Computed values

FeBaO4 (Pnma) was studied in r2SCANh, where its V/N equals 15 Å³ per atom. Measurements on FeBaO4 (Pnma) find a volume of 15.08 Å³/atom (diffraction).
Within r2SCAN (on a learned potential's structures, which DFT didn't relax again where its forces were small, with any size correction from that potential's own relaxations), NaSbO3 (Fddd) (ion: Na, by: vacancy, directions: 3) is found to have an activation barrier for sodium vacancy migration in three dimensions of 0.92 eV.